C16H14O10 (P-1): theory against experiment

Volume: calculated: r2SCAN+rVV10 8.83 Å³/atom | experiment: 9.72 Å³/atom (296 K, diffraction)